Simulation summary

hexagonal WTaTe4 (P-6m2, #187) / rev-vdW-DF2 / heat of formation -0.17 eV per atom
tetragonal CoNiLaGe2 (I-4m2, #119) / RPBE (remark: doubtful: it includes the strain energy of another functional's geometry) / heat of formation -0.51 eV per atom
rhombohedral RuAl2BaO6 (R32, #155) / MACE-MPA-0 (machine-learned potential) / heat of formation -2.08 eV per atom
hexagonal ZrBe5 (P6/mmm, #191) / vdW-DF-cx / heat of formation -0.26 eV per atom
BiSbSTe2 (R3m) / PBEsol+D3(BJ) / heat of formation -0.22 eV per atom
Ir2Ni6GeSi3 (Pm) / DFT (r2SCAN) / heat of formation -0.46 eV per atom
tetragonal HgCdZn2Te4 (P-42m, #111) / PBE+D3(BJ) (remark: doubtful: it includes the strain energy of another functional's geometry) / heat of formation -0.29 eV per atom
monoclinic W4S3Se5 (Cm, #8) / PBE+D3(BJ) / heat of formation -0.70 eV per atom
InCuO (Cmme) / DFT (PBE) (remark: doubtful: it relaxed to a cell whose proportions differ from the given one's by over 8%) / heat of formation -0.44 eV per atom
Al4SeS3 (Pm) / DFT (PBEsol) / heat of formation -0.76 eV per atom
Li2InGaO4 (C2/m) / MACE-MPA-0 (machine-learned potential) / heat of formation -1.95 eV per atom
rhombohedral Al3InO6 (R3, #146) / SevenNet-0+D3(BJ) (machine-learned potential) / heat of formation -2.72 eV per atom
trigonal Zn6Te5O (P31m, #157) / DFT (r2SCAN) / heat of formation -0.65 eV per atom
BiSb3Se3Te3 (R3m) / PBE+D3(BJ) / heat of formation -0.24 eV per atom
tetragonal Pd3Pt3Sb2 (I-4m2, #119) / DFT (PBE) (remark: doubtful: it includes the strain energy of another functional's geometry) / heat of formation -0.22 eV per atom
orthorhombic SnNiAg2 (Pmm2, #25) / SevenNet-l3i5 (machine-learned potential) / heat of formation 0.02 eV per atom
rhombohedral Zn5STe4 (R3m, #160) / MACE-MPA-0 (machine-learned potential) / heat of formation -0.52 eV per atom
cubic CuPd3Fe2C (Fd-3m, #227) / DFT (PBE) / heat of formation 0.24 eV per atom
tetragonal InScYN3 (I4mm, #107) / DFT (PBE) / heat of formation -1.06 eV per atom
rhombohedral Au4Th3 (R-3, #148) / DFT (r2SCAN) / heat of formation -0.73 eV per atom
WTeO6 (R-3) / DFT (PBEsol) / heat of formation -1.55 eV per atom
tetragonal AlRuTaTi (P4mm, #99) / DFT-LDA / heat of formation -0.32 eV per atom
trigonal GaScN2 (P3m1, #156) / DFT (PBE) / heat of formation -0.93 eV per atom
tetragonal cupric selenide (P42/mmc, #131) / DFT (r2SCAN) (remark: doubtful: it includes the strain energy of another functional's geometry) / heat of formation -0.13 eV per atom [experiment: CuSe (P63/mmc): formation enthalpy = -39.6 kJ/mol (at 298 K, by calorimetry)]
BiSbSe3 (R3m) / PBE+D3(BJ) / heat of formation -0.33 eV per atom
trigonal MoWN2 (P-3m1, #164) / DFT-LDA (remark: doubtful: it includes the strain energy of another functional's geometry) / heat of formation -0.72 eV per atom
monoclinic Ga2GeSiO7 (Cm, #8) / revPBE (remark: doubtful: it includes the strain energy of another functional's geometry) / heat of formation -1.84 eV per atom
monoclinic SiCO4 (P21, #4) / DFT (PBEsol) / heat of formation -1.88 eV per atom
ScTeCl, atomically thin sheet / DFT (PBEsol) / heat of formation -1.33 eV per atom
YTe (P63/mmc) / DFT (r2SCAN) / heat of formation -1.56 eV per atom
trigonal SbGaSe2Te (P3m1, #156) / DFT (r2SCAN) (remark: doubtful: it includes the strain energy of another functional's geometry) / heat of formation -0.28 eV per atom
monoclinic NbScSr2O6 (C2/c, #15) / vdW-DF-cx (remark: doubtful: it includes the strain energy of another functional's geometry) / heat of formation -3.47 eV per atom